Simulation summary

With rVV10, we obtain for CuOF (space group Pna2₁, orthorhombic) (remark: doubtful) a mean atomic volume of 12 Å^3/atom. With CHGNet 0.3.0 (machine-learned potential), we obtain for V₅Ge₃ (space group P6₃/mcm, hexagonal) ((0001)-plane biaxial strain: +3%) a mean atomic volume of 14 Å^3/atom. Experiment gives unstrained V5Ge3 (P63/mcm) a volume of 14.23 Å³/atom (diffraction). Calculations on ordered GeS₀.₂₅Se₀.₇₅ (space group Pm, monoclinic) (+2% uniaxial strain parallel to [010]) with r²SCAN+rVV10 yield a mean atomic volume of 23 Å^3/atom. Calculations on NiPd₂Fe₈Mn (space group Pmm2, orthorhombic) (-1.2% uniaxial strain parallel to [001]) with GGA-PBEsol (remark: doubtful) yield a mean atomic volume of 12 Å^3/atom. Calculations on L1₀-ordered AgAu with GGA-PBEsol yield a mean atomic volume of 17 Å^3/atom. Calculations on orthorhombic tridymite (silica) (space group C222₁, orthorhombic) with PET-OMat-S (machine-learned potential) yield a mean atomic volume of 16 Å^3/atom. When it is measured, the volume is 15.08 Å³/atom (diffraction). Calculations on Mg2CdI6 (space group C2/m) with r²SCAN+D3(BJ) yield a mean atomic volume of 35 Å^3/atom. With r²SCAN, we obtain for CdKRbTe (space group F4̄3m, cubic) a mean atomic volume of 39 Å^3/atom. With PET-OMat-S (machine-learned potential), we obtain for Cu₃NiMg₂ (space group R3̄m, rhombohedral) a mean atomic volume of 14 Å^3/atom. Calculations on BaSrGa2 (space group P2/m) (P-1 order with 56% unlike pairs) with PET-MAD-S 1.6 (machine-learned potential) (remark: doubtful: the cells may differ in a second way, such as a distortion that only some of them made, so their differences needn't come from the stated change) yield a mean atomic volume of 36 Å^3/atom. With r²SCAN, we obtain for Mg2CdH6 (space group Fm-3m) a mean atomic volume of 9 Å^3/atom. Calculations on Ga₃Mn₂Zr (space group P4/mmm, tetragonal) with GGA-PBEsol yield a mean atomic volume of 15 Å^3/atom.